{"compound": "BF4ISn", "space_group": "C2/m", "method": "r²SCAN+rVV10", "energy of formation [eV per atom]": -2.4}
{"compound": "CuO6TeZn2", "space_group": "P21/c", "method": "r2SCAN", "nearest neighbours (Cu–O) [Å]": 1.86, "nearest neighbours (Te–O) [Å]": 1.91, "nearest neighbours (Zn–O) [Å]": 2.01}
{"compound": "SrIrIn5", "space_group": "P4/mmm", "method": "r2SCAN", "plasma frequency [eV]": 4.65, "rms Fermi velocity [×10⁵ m/s]": 7.96, "resistivity times mean free path [×10⁻¹⁶ Ω m²]": 19.0, "lowest plasma frequency [eV]": 4.06, "highest plasma frequency [eV]": 4.92, "resistivity times mean free path along best axis [×10⁻¹⁶ Ω m²]": 16.8}
{"compound": "Ba3Pt2Ga4", "space_group": "C2/m", "method": "r2SCAN", "unscreened plasma energy of free electrons [eV]": 2.98, "least unscreened plasma energy over polarisations [eV]": 1.86, "lowest plasmon [eV]": 10.46, "plasmonic quality −ε1/ε2 at 633 nm": 0.27, "sunlight absorbed by an opaque piece [%]": 45, "daylight through a 10 nm film [%]": 35}
{"compound": "AgCoS2", "space_group": "R3m", "method": "r²SCAN shifted to the HSE06 gap", "computed onset above band gap [eV]": 0.70, "onset of direct absorption at 10 per μm [eV]": 2.16, "direct absorption at 589 nm [per μm]": 0.00, "efficiency of an ideal solar cell 0.5 μm thick by direct absorption [%]": 12.1}
{"compound": "PdPt2Sn4", "space_group": "C2/m", "method": "r2SCAN", "field gradient Vzz (Pd) [×10²¹ V/m²]": -6.05, "field gradient's asymmetry (Pd)": 0.71, "quadrupole coupling size (Pd) [MHz]": 96.5, "highest NQR line (Pd) [MHz]": 26.8}
{"compound": "C4Co3O12Pb", "space_group": "R32", "method": "HSE06", "sizes of the largest moments within atomic spheres (Co) [μB]": 2.64}
{"compound": "ordered ZrGa0.75Al0.25", "space_group": "Pmm2", "method": "r2SCAN", "remark": "metallic, and in good metals electrons carry most of the heat", "bulk over shear modulus": 1.63, "longitudinal sound speed [km/s]": 5.81, "transverse sound speed [km/s]": 3.37, "mean sound speed [km/s]": 3.74, "Debye temperature [K]": 414, "minimum lattice thermal conductivity [W/(m K)]": 0.97}
{"compound": "AuIn2LiTe4", "space_group": "I-42m", "method": "r²SCAN+rVV10", "field gradient Vzz (Li) [×10²¹ V/m²]": -0.026, "field gradient's asymmetry (Li)": 0.00, "quadrupole coupling size (Li) [MHz]": 0.025, "highest NQR line (Li) [MHz]": 0.013, "field gradient Vzz (In) [×10²¹ V/m²]": 0.00, "field gradient Vzz (Te) [×10²¹ V/m²]": -33.1}
{"compound": "C10H17NO5S", "space_group": "C2", "method": "r²SCAN+rVV10", "nearest neighbours (H–O) [Å]": 0.98, "nearest neighbours (H–N) [Å]": 1.03, "nearest neighbours (C–H) [Å]": 1.08, "nearest neighbours (C–C) [Å]": 1.39, "nearest neighbours (O–S) [Å]": 1.45}
{"compound": "Au2La4Pd5", "space_group": "P2/m", "method": "r2SCAN", "volume [Å³ per atom]": 23}
{"compound": "Br2Mg3O6Te2", "space_group": "C2/m", "method": "r²SCAN+rVV10", "energy above hull [meV/atom]": 10, "cohesive energy [eV/atom]": 4.26, "density [g/cm³]": 4.21, "formation energy with spin-orbit coupling [eV/atom]": -1.899}
{"compound": "Al3CaNi2", "space_group": "Cmcm", "method": "r2SCAN", "field gradient Vzz (Ca) [×10²¹ V/m²]": -1.69, "field gradient's asymmetry (Ca)": 0.05, "quadrupole coupling size (Ca) [MHz]": 1.67, "highest NQR line (Ca) [MHz]": 0.357, "field gradient Vzz (Ni) [×10²¹ V/m²]": -2.69, "field gradient's asymmetry (Ni)": 0.65}
{"compound": "FeNbO4", "space_group": "C2/m", "method": "r²SCAN+U", "volume [Å³ per atom]": 13, "experiment": "volume 12.11 Å³/atom (diffraction)"}
{"compound": "Au2BaGeS2Se2", "space_group": "C2", "method": "r²SCAN+rVV10", "nearest neighbours (Ge–S) [Å]": 2.24, "nearest neighbours (Au–S) [Å]": 2.33, "nearest neighbours (Ge–Se) [Å]": 2.38, "nearest neighbours (Ba–S) [Å]": 3.32}
{"compound": "fcc Tm", "method": "r2SCAN", "permittivity at 633 nm (ε1)": -1.4, "permittivity at 633 nm (ε2)": 15}
{"compound": "Au2In2Pd3", "space_group": "R-3m", "method": "r2SCAN", "colour CIELAB (L*)": 79, "colour CIELAB (a*)": 3, "colour CIELAB (b*)": 12, "colour CIELAB (C*)": 12}
{"compound": "C18H46Cl2N2O2Si2", "space_group": "P-1", "method": "r²SCAN+rVV10", "field gradient Vzz (O) [×10²¹ V/m²]": 16.4, "field gradient's asymmetry (O)": 0.42, "quadrupole coupling size (O) [MHz]": 10.1, "highest NQR line (O) [MHz]": 2.95, "field gradient Vzz (Cl) [×10²¹ V/m²]": 2.79, "field gradient's asymmetry (Cl)": 0.70}
{"compound": "AuBa2Cu3Sb4", "space_group": "P-4m2", "method": "r2SCAN", "electrons per atom (filled shells, Sb 5s)": 1.8, "band centre from the Fermi level (filled shells, Sb 5s) [eV]": -9.42, "electrons per atom (filled shells, Sb 5p)": 4.1, "band centre from the Fermi level (filled shells, Sb 5p) [eV]": -2.94}
{"compound": "C12H12BiI3N2", "space_group": "P-1", "method": "r²SCAN+rVV10", "electron mass (at 9° from [110]) [m_e]": 0.95, "electron mass (at 17° from [1−10]) [m_e]": 1.5, "electron mass (at 13° from the normal to the ab plane) [m_e]": 4.9}
{"compound": "Sc2PdGe2", "space_group": "P4/mbm", "method": "r2SCAN", "electrons per atom (filled shells, Ge 4p)": 3.1, "band centre from the Fermi level (filled shells, Ge 4p) [eV]": -3.32}
{"compound": "F6HgK2Rb", "space_group": "P21/c", "method": "r2SCAN", "field gradient Vzz (Rb) [×10²¹ V/m²]": -4.79, "field gradient's asymmetry (Rb)": 0.96, "quadrupole coupling size (Rb) [MHz]": 15.5, "highest NQR line (Rb) [MHz]": 8.85, "field gradient Vzz (K) [×10²¹ V/m²]": 2.13, "field gradient's asymmetry (K)": 0.70}
{"compound": "B3Mn2", "space_group": "Cmcm", "method": "r2SCAN", "states at the Fermi level [per eV per atom]": 0.43}
{"compound": "Ta8W", "space_group": "I4/mmm", "method": "r2SCAN", "electrons per atom (filled shells, Ta 5d)": 4.0, "band centre from the Fermi level (filled shells, Ta 5d) [eV]": -1.78, "electrons per atom (filled shells, W 5d)": 5.0, "band centre from the Fermi level (filled shells, W 5d) [eV]": -1.98}